According to LDA, NiO (space group R-3m, no. 166) has an E_f of -0.80 eV/atom. When NiO (R-3m) is measured, the formation enthalpy is -239.7 kJ/mol (powder, 298 K, experimental value from Kubaschewski's thermochemical tables).

According to rev-vdW-DF2, AuBiNH (space group R3m, no. 160) has an E_f of 0.65 eV/atom.

According to PET-OMat-S (machine-learned potential), TiNbVN3 (space group Imm2, no. 44) has an E_f of -1.23 eV/atom.

At the PBE level, MgCdW2O8 (space group P2, no. 3) shows an E_f of -2.14 eV/atom.

At the LDA level, AlB5N6 (space group R32, no. 155) (remark: doubtful: it includes the strain energy of another functional's geometry) shows an E_f of -1.36 eV/atom.

According to PBE, Ho2YCo2Si3 (space group Cmcm, no. 63) has an E_f of -0.76 eV/atom.

At the PBE level, Au4Cu (space group R-3m, no. 166) shows an E_f of -0.01 eV/atom.

According to LDA, 2H-SiC (space group P63mc, no. 186) (started as wurtzite) (remark: doubtful: it includes the strain energy of another functional's geometry) has an E_f of -0.25 eV/atom. As measured, SiC (phase not stated) has a formation enthalpy of -65.3 kJ/mol (298 K).

According to PBEsol, In3AlGaP5 (space group Cm, no. 8) has an E_f of -0.31 eV/atom.

At the rev-vdW-DF2 level, Ba3SeTe2 (space group P-6m2) shows an E_f of -1.86 eV/atom.

At the r²SCAN level, ZrTa3Si4 (space group Pmm2, no. 25) (remark: doubtful: it includes the strain energy of another functional's geometry) shows an E_f of -0.28 eV/atom.

According to optB88-vdW, MgY4ScFe2 (space group R-3m) (remark: doubtful: it includes the strain energy of another functional's geometry) has an E_f of 0.19 eV/atom.

At the PBE level, GdTlSeTe (space group R3m, no. 160) shows an E_f of -1.23 eV/atom.

At the PBE+U level, CsKCrF6 (space group P63mc, no. 186) shows an E_f of -2.98 eV/atom.

According to SevenNet-0 (machine-learned potential), PtNiCu4Ga4 (space group P4mm, no. 99) has an E_f of -0.17 eV/atom.

According to r²SCAN, Y5AlAs6 (space group P-6m2) (remark: doubtful: it includes the strain energy of another functional's geometry) has an E_f of -1.29 eV/atom.

According to MACE-MPA-0 (machine-learned potential), TaAs (space group I41md, no. 109) has an E_f of -0.49 eV/atom.

At the PBE level, TiZr2N3 (space group P-3m1, no. 164) shows an E_f of -1.72 eV/atom.

At the PBEsol level, Ga6PAs3Sb2 (space group Cm, no. 8) shows an E_f of -0.01 eV/atom.

According to AM05, ScV2N2I (space group P-6m2, no. 187) has an E_f of -0.90 eV/atom.

At the PBE level, InBiSb2 (space group P-4m2) (remark: doubtful: it includes the strain energy of another functional's geometry) shows an E_f of 0.12 eV/atom.

According to r2SCAN+rVV10, AlGaP2 (space group P3m1, no. 156) has an E_f of -0.61 eV/atom.

At the PET-OMat-S (machine-learned potential) level, ScB5N6 (space group R32, no. 155) (remark: doubtful: it includes the strain energy of another functional's geometry) shows an E_f of -1.00 eV/atom.

According to LDA, Ru2Cu (space group I4/mcm, no. 140) (remark: doubtful: it includes the strain energy of another functional's geometry) has an E_f of 0.48 eV/atom.